Computed values

formula, symmetry, system, functional, remark, result, experiment
monoclinic Ag2BaS2Se2Sn, C2, under biaxial strain of -2% in the (001) plane, r²SCAN, -, strain-induced change in total energy 3.502 meV atom⁻¹; mean biaxial stress (tension positive) -1.063 GPa, -
orthorhombic barium tritelluride, Cmcm, -, LDA, -, average volume per atom 37 Å3/atom, -
cubic SnTa3, Pm-3n, -1.5% uniaxial deformation along [111], PBEsol, -, lowest zone-center optical phonon frequency (negative if imaginary) 70.40 1/cm, -
tetragonal disodium tungstate, I-42m, -, HSE06, without LO-TO splitting, highest optical phonon frequency at Γ 962 1/cm, "Na2WO4 (cubic spinel, Fd-3m): highest zone-centre phonon = 930 cm⁻¹ (ceramic, Raman spectroscopy)"
rhombohedral Br6SrTh, R-3, "ε_biax = +2% in the (0001) plane, all other strains zero", B1WC, -, theoretical energy band gap 5.5 eV, -
orthorhombic AlF5KRb, Pmmm, under +4.5% shear between [010] and [100], DD-RSH-CAM+SOC, -, theoretical energy band gap 13.5 eV, -
monoclinic GaNaO8Se2, C2/m, -, HSE06, -, theoretical lowest direct bandgap 5.088 eV; G_VRH 27.32 GPa; Hill-averaged Young's modulus 65.83 GPa; Poisson's ratio from the Hill-averaged bulk and shear moduli 0.205; polycrystalline longitudinal sound velocity 4.354 km/s; aggregate shear-wave velocity VS 2.653 km/s, -
Zn4AlGa3P4O4, P1, -, PBEsol, -, enthalpy of formation -0.9 eV atom⁻¹, -
Sc5Co4Pt, P4/mmm, -, PET-OMat-S (machine-learned potential), -, lowest zone-center optical phonon frequency (negative if imaginary) 53.25 1/cm, -
tetragonal ordered GeS0.5Se0.5, I41/amd, under an applied pressure of 2 GPa, HSE03, -, theoretical energy band gap 0.0 eV, "GeS0.5Se0.5 (alloy, Pnma) at ambient pressure: band gap = 1.38 eV (polarised absorption and photoreflectance)"
delafossite copper indium oxide, R-3m, under +2.4% shear between [11-20] and [1-100], r²SCAN, -, theoretical energy band gap 0.7 eV, -
LiCdSb, P63mc, -, PET-OMat-S+D3(BJ) (machine-learned potential), -, G_VRH 11.13 GPa; Hill-averaged Young's modulus 30.69 GPa; C11 64.44 GPa; C12 53.54 GPa; C13 22.04 GPa; C33 62.90 GPa, -